| Compound | Space group | Case | Theory | Remark | Result | experiment |
|---|---|---|---|---|---|---|
| Al5P4Sb | I-4, tetragonal | -3% biaxial strain in the (001) plane | DFT (PBEsol) | without LO-TO splitting | highest zone-center phonon 445 cm⁻¹ | - |
| Zn2Mg2SeTe3 | P-4m2, tetragonal | - | DFT (PBEsol) | - | bulk modulus 45 GPa | - |
| CdZn3Se3Te | Pmm2 | - | HSE06 hybrid DFT | - | lattice constant a 4.183 Å; lattice constant b 4.184 Å; lattice constant c 11.88 Å; density 5.377 g/cm³; mean distance to the nearest neighbour 2.531 Å; shortest distance from Cd to its first shell of neighbours 2.645 Å | - |
| NiCoLaB2 | I-4m2, tetragonal | - | r2SCAN+rVV10 | - | formation energy -0.44 eV per atom | - |
| Al6WMoTi4 | C2/m, monoclinic | +0.8% uniaxial strain along [010] | r2SCAN meta-GGA | without LO-TO splitting | highest zone-center phonon 364 cm⁻¹ | - |
| Cr7Ge | Pm-3, cubic | +0.5% biaxial strain in the (001) plane | HISS | - | theoretical band gap 0.00 eV | - |
| Rh3In | I4/mmm | on the lattice of Pd3In | DFT (PBEsol) | - | density of states within about 0.2 eV of the Fermi level 1.136 states/eV per atom; mean Fermi velocity 1.739 10⁵ m/s; Drude plasma energy (mean over directions) 2.683 eV; Drude plasma energy (in the basal plane) 2.724 eV; Drude plasma energy (along c) 2.600 eV; resistivity times mean free path, ρλ (mean over directions) 19.79 10⁻¹⁶ Ω m² | - |
| silver nickelate | C2/m, monoclinic | - | OFR2 | - | density of states within about 0.4 eV of the Fermi level 0.628 states/eV per atom | - |
| ZnBeSi2Sb4 | I-4, tetragonal | - | DFT (PBEsol) | - | electron effective mass 0.36 electron masses | - |
| Al4NbSc | F-43m, cubic | - | DFT-LDA | doubtful: it includes the strain energy of another functional's geometry | formation energy -0.43 eV per atom | - |
| copper monosulfide | F-43m, cubic | - | WC | - | volume 17.1 Å³ per atom | CuS (P63/mmc): volume 16.97 Å³/atom (diffraction) |
| MoW2S4Se2 | P-6m2, hexagonal | - | GFN1-xTB (tight binding) | doubtful: it relaxed to a cell whose proportions differ from the given one's by over 8% | volume 18.1 Å³ per atom | - |